Simulation summary

DFT (r2SCAN) run on hexagonal MgRh6SiAs3 in #187, Cd_Mg, 16.7% Cd finished: DOS within ~0.4 eV of EF = 0.434 states/eV per atom
r2SCAN+rVV10 run on HfMn8Al3 in P3m1, neutral Hf-on-Al antisite (next to 3 Al, 1 Hf and 12 Mn), 36-atom cell (remark: doubtful) finished: DOS within ~0.4 eV of EF = 0.801 states/eV per atom, spin polarisation near the Fermi level = -27.52 %, total spin moment ms of the cell = 21.86 μ_B, maximum atom-resolved spin moment = 3.130 μ_B
DFT (r2SCAN) run on tetragonal Cu3SbTe4 in #121 finished: unit-cell edge length a = 6.078 angstrom, c-axis length = 12.09 angstrom, crystal density = 6.122 g/cm^3, mean nearest-neighbour distance = 2.596 angstrom, smallest interatomic separation = 2.560 angstrom
GW (G0W0@HSE06) run on fergusonite lanthanum orthoniobate in #15, Se_O (site 2 of 2), 1 in 16 finished: calculated largest gap near EF = 4.418 eV, calculated electronic gap between occupied and empty levels = 4.418 eV; vs experimental value: undoped LaNbO4 (monoclinic fergusonite, C2/c): band gap = 4.35 eV (powder, UV-vis diffuse reflectance)
DFT (r2SCAN) run on tetragonal Mg2La2ZnCdIn2 in #115 finished: average volume per atom = 25 Å³/atom
r2SCAN+D3(BJ)-ATM run on rhombohedral Y4Ir2Pd in #166, (10-11) face, 4.1 Å film finished: work function Φ = 2.3 eV
BEEF-vdW run on Hg2Zn3Se2Te3 in R3m, (11-20) surface, 4.3 Å film finished: ionization energy = 5.6 eV
DFT (r2SCAN) run on tetragonal Cd4FeOSe4 in #82, neutral H_i, 30-atom cell finished: spin polarisation near the Fermi level = -84.88 %, total spin moment ms of the cell = 11.33 μ_B, maximum atom-resolved spin moment = 3.348 μ_B